{"formula": "orthorhombic calcium chloride", "sg": "Pnnm, orthorhombic", "xc": "r²SCAN", "unit-cell parameter a [Å]": 6.249, "lattice parameter b [Å]": 6.489, "c [Å]": 4.155, "theoretical density [g/cc]": 2.188, "mean NN distance [Å]": 2.743, "experiment": "a = 6.24, c = 4.2 Å (on the paper's own axes), density = 2.2 g/cm³ (given as relative density)"}
{"formula": "SnSSe", "sg": "Cm, monoclinic", "case": "+1% biaxial strain in the (001) plane", "xc": "r²SCAN+D3(BJ)", "unit-cell parameter a [Å]": 13.93, "lattice parameter b [Å]": 3.782, "c [Å]": 8.895, "theoretical density [g/cc]": 5.077, "mean NN distance [Å]": 2.614, "min. S–1NN distance [Å]": 2.568}
{"formula": "germanium monosulfide (GeS)", "case": "ultrathin sheet", "xc": "GGA-PBEsol", "unit-cell parameter a [Å]": 3.739, "mean NN distance [Å]": 2.377, "vertical height h between the lowest and highest atoms [Å]": 2.418, "min. S–1NN distance [Å]": 2.377, "maximum first-shell S–neighbour separation r_max [Å]": 2.506}
{"formula": "Li2TaNbO6", "sg": "R3", "case": "+1.6% biaxial strain in the (0001) plane", "xc": "r²SCAN", "unit-cell parameter a [Å]": 5.215, "c [Å]": 13.72, "theoretical density [g/cc]": 5.916, "mean NN distance [Å]": 1.940, "min. O–1NN distance [Å]": 1.898, "maximum first-shell O–neighbour separation r_max [Å]": 2.292}
{"formula": "ordered Ga0.25Al0.75N", "sg": "Pm, monoclinic", "xc": "r²SCAN", "unit-cell parameter a [Å]": 5.038, "lattice parameter b [Å]": 3.125, "c [Å]": 5.411, "theoretical density [g/cc]": 4.030, "mean NN distance [Å]": 1.893}
{"formula": "TiWCo6", "sg": "P4/mmm", "case": "+1.5% biaxial strain in the (001) plane", "xc": "GGA-PBE", "unit-cell parameter a [Å]": 5.133, "c [Å]": 3.537, "theoretical density [g/cc]": 10.43, "mean NN distance [Å]": 2.530, "min. Ti–1NN distance [Å]": 2.543, "maximum first-shell Ti–neighbour separation r_max [Å]": 2.567}
{"formula": "ordered W0.75Mo0.25Ge0.75Si1.25", "sg": "Cm, monoclinic", "case": "+0.8% uniaxial strain along [001]", "xc": "GGA-PBE", "unit-cell parameter a [Å]": 8.009, "lattice parameter b [Å]": 4.623, "c [Å]": 9.337, "theoretical density [g/cc]": 9.663, "mean NN distance [Å]": 2.629, "min. W–1NN distance [Å]": 2.617}
{"formula": "Nb4CN3", "sg": "P-6m2", "xc": "r²SCAN", "unit-cell parameter a [Å]": 3.119, "c [Å]": 10.50, "theoretical density [g/cc]": 7.988, "mean NN distance [Å]": 2.203}
{"formula": "CuPt-ordered InGaP2", "sg": "R3m", "case": "+1.5% biaxial strain in the (0001) plane", "xc": "GGA-PBE", "unit-cell parameter a [Å]": 4.114, "c [Å]": 19.79, "theoretical density [g/cc]": 4.234, "mean NN distance [Å]": 2.447, "min. In–1NN distance [Å]": 2.545, "maximum first-shell In–neighbour separation r_max [Å]": 2.579}
{"formula": "rocksalt lithium bromide", "sg": "Fm-3m, cubic", "case": "at 5 GPa", "xc": "GGA-PBEsol", "unit-cell parameter a [Å]": 5.181, "theoretical density [g/cc]": 4.147, "mean NN distance [Å]": 2.591, "min. Li–1NN distance [Å]": 2.591, "maximum first-shell Li–neighbour separation r_max [Å]": 2.591, "volume strain εV [%]": -12.16, "experiment": "LiBr (Fm-3m) at ambient pressure: a = 5.501 Å (300 K), density = 3464 kg/m³ (298 K)"}
{"formula": "TiSO5", "sg": "Pnma, orthorhombic", "case": "-1.6% biaxial strain in the (100) plane", "xc": "GGA-PBE", "unit-cell parameter a [Å]": 11.32, "lattice parameter b [Å]": 5.219, "c [Å]": 6.543, "theoretical density [g/cc]": 2.747, "mean NN distance [Å]": 1.564, "min. S–1NN distance [Å]": 1.468, "experiment": "TiSO5 (Pnma): a = 10.953, b = 5.152, c = 6.426 Å (298 K, diffraction, on the paper's own axes); unstrained TiSO5 (phase not stated): density = 2.96 g/cm³"}
{"formula": "ordered Mg0.5Zn0.5Se", "sg": "P6_3mc, hexagonal", "case": "+3.6% biaxial strain in the (0001) plane", "xc": "LDA", "unit-cell parameter a [Å]": 4.188, "c [Å]": 12.91, "theoretical density [g/cc]": 4.193, "mean NN distance [Å]": 2.476, "min. Se–1NN distance [Å]": 2.424, "maximum first-shell Se–neighbour separation r_max [Å]": 2.562}
{"formula": "CdPbSe2", "sg": "P4/mmm, tetragonal", "case": "at 4 GPa", "xc": "GGA-PBE", "unit-cell parameter a [Å]": 4.150, "c [Å]": 5.851, "theoretical density [g/cc]": 7.869, "mean NN distance [Å]": 2.925, "mean bond length between the Se site and its 6 nearest neighbours [Å]": 2.932}
{"formula": "monoclinic hafnia", "sg": "P2_1/c, monoclinic", "case": "+3% uniaxial strain along [010]", "xc": "GGA-PBE", "unit-cell parameter a [Å]": 5.079, "lattice parameter b [Å]": 5.345, "c [Å]": 5.261, "theoretical density [g/cc]": 9.919, "mean NN distance [Å]": 2.095, "min. O–1NN distance [Å]": 2.061, "experiment": "HfO2 (P21/c): a = 5.117, b = 5.175, c = 5.291 Å (on the paper's own axes); unstrained HfO2 (monoclinic, baddeleyite type, P21/c): density = 10.108 g/cm³ (298 K, X-ray density)"}
{"formula": "RuCo3NiSi10", "sg": "Cm", "case": "-1% uniaxial strain along [010]", "xc": "r²SCAN", "unit-cell parameter a [Å]": 12.64, "lattice parameter b [Å]": 3.729, "c [Å]": 9.381, "theoretical density [g/cc]": 5.258, "mean NN distance [Å]": 2.302, "min. Ru–1NN distance [Å]": 2.411}
{"formula": "CuGaI4", "sg": "I-4, tetragonal", "case": "+0.75% biaxial strain in the (001) plane", "xc": "GGA-PBEsol", "unit-cell parameter a [Å]": 6.172, "c [Å]": 11.27, "theoretical density [g/cc]": 4.960, "mean NN distance [Å]": 2.573, "min. Cu–1NN distance [Å]": 2.572, "maximum first-shell Cu–neighbour separation r_max [Å]": 2.572, "experiment": "unstrained CuGaI4 (I-4): a = 6.123, c = 11.497 Å (diffraction)"}
{"formula": "ferroelectric LiTaO3", "sg": "R3c", "case": "+1.2% biaxial strain in the (0001) plane", "xc": "GGA-PBE", "unit-cell parameter a [Å]": 5.256, "c [Å]": 13.83, "theoretical density [g/cc]": 7.104, "mean NN distance [Å]": 1.967, "min. Li–1NN distance [Å]": 2.103, "maximum first-shell Li–neighbour separation r_max [Å]": 2.326, "experiment": "unstrained LiTaO3 (R3c): a = 5.154, c = 13.783 Å (single crystal), density = 7450 kg/m³ (single crystal, trigonal 3m)"}
{"formula": "BVO4", "sg": "Cmmm", "case": "at 15 GPa", "xc": "GGA-PBEsol", "unit-cell parameter a [Å]": 5.824, "lattice parameter b [Å]": 6.094, "c [Å]": 2.534, "theoretical density [g/cc]": 4.643, "mean NN distance [Å]": 1.708, "mean bond length between the B site and its 6 nearest neighbours [Å]": 1.679}
{"formula": "ordered Ta0.2Nb0.8N", "sg": "Cm, monoclinic", "case": "+3% biaxial strain in the (001) plane", "xc": "r²SCAN", "unit-cell parameter a [Å]": 12.98, "lattice parameter b [Å]": 3.039, "c [Å]": 5.766, "theoretical density [g/cc]": 9.132, "mean NN distance [Å]": 2.204, "min. Nb–1NN distance [Å]": 2.202}
{"formula": "ordered GaSbSe0.5S0.5Te2", "sg": "Imm2, orthorhombic", "xc": "GGA-PBEsol", "unit-cell parameter a [Å]": 4.097, "lattice parameter b [Å]": 5.982, "c [Å]": 21.26, "theoretical density [g/cc]": 6.401, "mean NN distance [Å]": 2.855}
{"formula": "ordered Zr0.75Hf0.25O2", "sg": "Amm2, orthorhombic", "case": "+1.5% biaxial strain in the (001) plane", "xc": "GGA-PBEsol", "unit-cell parameter a [Å]": 3.633, "lattice parameter b [Å]": 7.264, "c [Å]": 10.27, "theoretical density [g/cc]": 7.109, "mean NN distance [Å]": 2.085, "min. O–1NN distance [Å]": 2.075}
{"formula": "NaLi2Sc3N3Cl3", "sg": "Cm", "xc": "GGA-PBEsol", "unit-cell parameter a [Å]": 5.757, "lattice parameter b [Å]": 9.972, "c [Å]": 6.424, "theoretical density [g/cc]": 3.020, "mean NN distance [Å]": 2.281, "∠(a, c) of the conventional cell [°]": 107.4}
{"formula": "Sr2HfSnO6", "sg": "I4/m, tetragonal", "xc": "GGA-PBE", "unit-cell parameter a [Å]": 5.769, "c [Å]": 8.304, "theoretical density [g/cc]": 6.831, "mean NN distance [Å]": 2.188, "min. Sr–1NN distance [Å]": 2.636, "maximum first-shell Sr–neighbour separation r_max [Å]": 2.885}
{"formula": "ordered Y3Sc0.5In0.5N4", "sg": "C2/m, monoclinic", "xc": "GGA-PBEsol", "unit-cell parameter a [Å]": 22.05, "lattice parameter b [Å]": 3.390, "c [Å]": 5.884, "theoretical density [g/cc]": 6.106, "mean NN distance [Å]": 2.366, "∠(a, c) of the conventional cell [°]": 95.40}
{"formula": "ordered GaSe0.5S0.5", "sg": "P3m1, trigonal", "case": "-4.5% biaxial strain in the (0001) plane", "xc": "PBE+D3(BJ)", "unit-cell parameter a [Å]": 3.527, "c [Å]": 32.12, "theoretical density [g/cc]": 4.808, "mean NN distance [Å]": 2.377, "min. S–1NN distance [Å]": 2.333, "maximum first-shell S–neighbour separation r_max [Å]": 2.336}
{"formula": "CsCrAs2O7", "sg": "P-1", "xc": "PBE+U", "unit-cell parameter a [Å]": 6.566, "lattice parameter b [Å]": 6.659, "c [Å]": 8.634}
{"formula": "triiron tetraselenide (Fe3Se4)", "sg": "C2/m, monoclinic", "case": "+1.6% biaxial strain in the (010) plane", "xc": "GGA-PBEsol", "unit-cell parameter a [Å]": 12.08, "lattice parameter b [Å]": 3.365, "c [Å]": 6.038, "theoretical density [g/cc]": 7.327, "mean NN distance [Å]": 2.369, "min. Se–1NN distance [Å]": 2.349, "experiment": "Fe3Se4 (C2/m): b = 3.53 Å (diffraction, on the paper's own axes); unstrained Fe3Se4 (monoclinic, pseudo NiAs type, C2/m): density = 6.52 g/cm³ (powder, 293 K, X-ray density from cell, neutron diffraction)"}
{"formula": "ordered W0.6Mo0.4Si2", "sg": "C2/m, monoclinic", "case": "+2% uniaxial strain along [010]", "xc": "GGA-PBEsol", "unit-cell parameter a [Å]": 12.33, "lattice parameter b [Å]": 3.264, "c [Å]": 10.07, "theoretical density [g/cc]": 8.395, "mean NN distance [Å]": 2.588, "min. W–1NN distance [Å]": 2.612}
{"formula": "InGa3Al2N6", "sg": "R3, rhombohedral", "xc": "GGA-PBEsol", "unit-cell parameter a [Å]": 5.572, "c [Å]": 15.60, "theoretical density [g/cc]": 5.486, "mean NN distance [Å]": 1.930, "min. Ga–1NN distance [Å]": 1.940, "maximum first-shell Ga–neighbour separation r_max [Å]": 1.988}
{"formula": "zinc silicon nitride (ZnSiN2)", "sg": "P3m1, trigonal", "case": "-1% uniaxial strain along [0001]", "xc": "GGA-PBE", "unit-cell parameter a [Å]": 3.082, "c [Å]": 5.213, "theoretical density [g/cc]": 4.704, "mean NN distance [Å]": 1.792, "min. Si–1NN distance [Å]": 1.661, "maximum first-shell Si–neighbour separation r_max [Å]": 1.661}
{"formula": "KZnP", "sg": "P63/mmc", "case": "+2% biaxial strain in the (0001) plane", "xc": "GGA-PBE", "unit-cell parameter a [Å]": 4.176, "c [Å]": 10.15, "theoretical density [g/cc]": 2.935, "mean NN distance [Å]": 2.774, "min. K–1NN distance [Å]": 3.500, "maximum first-shell K–neighbour separation r_max [Å]": 3.500, "experiment": "unstrained KZnP (P63/mmc): a = 4.09, c = 10.14 Å (diffraction)"}
{"formula": "lanthanum manganite (LaMnO3)", "sg": "Pnma, orthorhombic", "xc": "r²SCAN", "unit-cell parameter a [Å]": 5.537, "lattice parameter b [Å]": 7.840, "c [Å]": 5.539, "theoretical density [g/cc]": 6.681, "mean NN distance [Å]": 2.077, "min. La–1NN distance [Å]": 2.418, "experiment": "a = 5.748, b = 7.692, c = 5.535 Å (diffraction, on the paper's own axes), density = 6600 kg/m³ (298 K, from lattice constants)"}